Calculations on RuIr (space group R-3m) with DFT-PBEsol yield an average volume per atom of 13.7 Å^3/atom.

Calculations on AgCuO (space group Cmme, orthorhombic) with PBE+U (remark: doubtful: it relaxed to a cell whose proportions differ from the given one's by over 8%) yield an average volume per atom of 15.9 Å^3/atom.

Calculations on antifluorite lithium sulphide (-2% equibiaxial strain in (001)) with MS2 yield an average volume per atom of 14.7 Å^3/atom. As measured, unstrained Li2S (Fm-3m) has a volume of 15.62 Å³/atom (diffraction).

With DFT (LDA), we obtain for aluminium (space group I-43d, cubic) an average volume per atom of 17.0 Å^3/atom. Experiment gives Al (Fm-3m) a volume of 16.41 Å³/atom (diffraction).

With PET-OMat-S (machine-learned potential), we obtain for Mg14CuCoO16 (space group P4/mmm) an average volume per atom of 9.7 Å^3/atom.

Calculations on gamma-Nb4N3 (space group I4/mmm, tetragonal) (-0.75% equibiaxial strain in (110)) with DFT-PBE yield an average volume per atom of 11.9 Å^3/atom.

Calculations on BaSrHf2O6 (space group Pmm2, orthorhombic) with MACE-MPA-0 (machine-learned potential) yield an average volume per atom of 14.5 Å^3/atom.

Calculations on Pb2HfTiO6 (space group P4/mmm) with BLYP yield an average volume per atom of 14.0 Å^3/atom.

Calculations on Ba2BiVO6 (space group P4/mmm, tetragonal) with PET-OMat-S (machine-learned potential) yield an average volume per atom of 15.4 Å^3/atom.

With PBE+D3(BJ), we obtain for WReSe4 (space group P-6m2, hexagonal) an average volume per atom of 19.5 Å^3/atom.

Calculations on In4AlGaAs4Sb2 (space group P3m1) (-0.8% uniaxial strain along [1-100]) with PET-OMAD-S (machine-learned potential) yield an average volume per atom of 28.3 Å^3/atom.

Calculations on wurtzite mercuric selenide (space group P63mc, hexagonal) with DFT-PBE yield an average volume per atom of 30.9 Å^3/atom. Experiment gives HgSe (F-43m) a volume of 28.15 Å³/atom (diffraction).